Computed values

r2SCAN-D4//ωB97X-D3(BJ) gives gaseous Sn(vinyl) (name: vinyltin) (remark: not checked against measurements) a vertical ionization energy of 6.85 eV, an adiabatic ionization energy of 6.81 eV, a vertical electron affinity of 1.17 eV, an adiabatic electron affinity of 1.23 eV and an anion vertical detachment energy of 1.23 eV.

harmonic transition-state theory on rev-vdW-DF2 predicts that the bond scission of adsorbed CH2C(O)CHCHCHC that gives CH2C(O)CCHCHC* and H* on rhodium (211) (remark: this method missed its lab check on barriers) has a log10 of the forward rate constant in s⁻¹ (200 °C) of 5.4, a log10 of the forward rate constant in s⁻¹ (300 °C) of 6.8, a log10 of the forward rate constant in s⁻¹ (400 °C) of 7.8 and a log10 of the backward rate constant in s⁻¹ (300 °C, per site at unit coverages) of 3.6.

r2SCAN+rVV10 gives wurtzite AlN alloyed with Sc at 8.33% of the cation sites ((0001) film, εxx = εyy = 0%, single SQS cell (Al44Sc4N48)) a mean Bader charge of Al of 2.50 e, a mean Bader charge of Sc of 1.89 e and a mean Bader charge of N of -2.45 e.

DFT (r2SCAN) predicts that wurtzite Al0.67Sc0.33N with La on 16.7% of the cation sites ((0001) film at 0% biaxial strain, one quasi-random Al24Sc16La8N48 cell) (remark: not checked against measurements) has a lattice constant a of 3.423 Å and a lattice constant c of 5.174 Å.

RPBE ΔSCF on r2SCAN+rVV10 geometries gives an F atom (bonded to 3 Mo of the surface; one of 2 alike) of reacted MoF6 (split into F4Mo (on Mo and O) and 2 × F (on Mo)) on Mo(110) surface with a 1/2 ML (2×1) oxygen overlayer in threefold sites (surface coverage 0.89 nm⁻²) (remark: its lab check passed, but had no case like this; other products may be lower) a core-level F 1s binding energy (from the Fermi level, calibrated to one measured line) of 684.51 eV.

DFT (r2SCAN) predicts that an H atom (of a hydroxyl; nearest O at 0.975 and 2.18 Å; its O has Ga at 1.91 Å (which has 4 O), Zn at 2.02 Å (4 O), In at 2.53 Å (5 O)) at interstitial H (charge +1; as a hydroxyl; nearest metals Ga at 2.4 Å, Zn at 2.5 Å, Ga at 2.9 Å, In at 3.0 Å and In at 3.0 Å) in a-InGaZnO (In:Ga:Zn = 1:3:2) (remark: such values missed their lab check, which had only other elements; a learned potential made the glass) has a quadrupole coupling C_Q of ²H of 0.266 MHz and a field-gradient asymmetry η of 0.07.

HISS predicts that hafnium-site tungsten (WHf) in ordered Hf0.5Zr0.5O2 (space group Pc) (net spin moment: 0 μB for charge +2, 1 μB for charge +1) (remark: the host also self-traps holes; such values missed their lab check) has an emission width at 0 K (hole capture at charge +1) of 0.55 eV.

RPBE//rev-vdW-DF2 gives the reaction CH2CHC* → CHCHC* + H* on Ir(211) (remark: not checked against measurements) a reaction energy (each species adsorbed separately) of -0.57 eV.

HSE06 ΔSCF predicts that an O atom (bonded to 2 Ga at 1.90 Å and 1 Hf at 2.08 Å; at the interface) in a stack of HfO2/Ga-terminated GaAs(001) (remark: atoms' shifts narrowly missed their lab check; one small model of the interface) has a core-level O 1s binding-energy shift (relative to the mean line inside the amorphous HfO2) of 0.33 eV.

r2SCAN+rVV10 gives the reaction In(NMe2)* + 2 F* → In vacancy + InF2(NMe2)(g) at a top In atom (originally bonded to 6 F) on InF3 (01-12) surface (A = 1.17 nm² per surface cell) (remark: not checked against measurements) a desorption energy of the etch product of 5.18 eV.

LAK on r2SCAN geometries predicts that an O atom (neighbours Ga at 1.91 Å (which has 3 O), Zn at 1.92 Å (4 O), Zn at 1.94 Å (3 O), Zn at 2.09 Å (4 O); 2.81 Å from the defect) at an O vacancy (charge +1; the missing O was bonded to 1 In, 1 Ga and 1 Zn; nearest metals Ga at 1.6 Å, Zn at 2.4 Å, In at 3.3 Å, Zn at 3.3 Å and Zn at 3.4 Å) in low-density amorphous InGaZnO4 (5.24 g/cm³) (remark: a learned potential made the glass; this form is never the stable one in HSE06) has a net s spin on the atom (in its PAW sphere) of 0.007 electrons and a net p spin on the atom (in its PAW sphere) of 0.063 electrons.

HISS predicts that N on O's site in amorphous In-Ga oxide (In:Ga = 3:1) (at an O site originally bonded to Ga at 1.93 Å, In at 2.14 Å, In at 2.16 Å, In at 2.27 Å, Fermi level at the conduction band minimum, against ½N2 and ½O2) (remark: a learned potential made the glass; not checked against measurements, and a related check on crystals missed; a single hole may be bound too weakly; one site in one model) has a formation energy (charge 0) of 4.89 eV.

r2SCAN molecular dynamics predicts that one impact of a neutral 4 eV Xe atom on pristine Pt(111) (polar angle of incidence 45°, impact parameters of 1.08 Å and 1.87 Å with respect to two first-layer Pt atoms, surface temperature 0 K, depth counted downward from the top host atom) (remark: one trajectory, not a mean) has a kinetic energy of the projectile (at 1.3 fs) of 4.07 eV, a kinetic energy of the projectile (at 27.2 fs) of 4.10 eV, a kinetic energy of the projectile (at 53.6 fs) of 4.12 eV, a kinetic energy of the projectile (at 80.1 fs) of 4.01 eV, a kinetic energy of the projectile (at 107.4 fs) of 3.49 eV and a kinetic energy of the projectile (at 137.1 fs) of 2.51 eV.

scalar-relativistic MP2 gives a single gas-phase pair of neutral Co and Rh atoms (lowest-energy spin-unrestricted solution found) (remark: less sure, as one determinant describes the pair poorly; unlike r2SCAN's) a net number of unpaired spins (1.4 Å apart) of 0.00, a net number of unpaired spins (1.6 Å apart) of 0.00 and a net number of unpaired spins (1.8 Å apart) of 0.00.

RPBE on rescaled PBEsol geometries predicts that the solute Au on the (111) surface of Ni (space group Fm-3m) (unreconstructed, with the B step (close-packed, with a triangular microfacet), on the vicinal (332) surface with terraces 11.3 Å wide, one Au per 7.3 Å of step) (remark: not checked against measurements) has a binding energy to the step (from its best terrace site to its best step site, positive if it gathers at steps) of 0.24 eV, a change in the step energy per length (on moving the Au from the terrace to the step) of -32 meV/Å, a log10 of the ratio of its best step site's occupancy to its best terrace site's (dilute Boltzmann estimate at 25 °C) of 4.1, a log10 of the ratio of its best step site's occupancy to its best terrace site's (dilute Boltzmann estimate at 200 °C) of 2.6 and a log10 of the ratio of its best step site's occupancy to its best terrace site's (dilute Boltzmann estimate at 400 °C) of 1.8.

optB88-vdW//rev-vdW-DF2 in VASP gives B2 AlRh a formation energy of -1.08 eV/atom. In the lab, it shows a formation enthalpy of -212.7 kJ/mol (powder, direct synthesis calorimetry).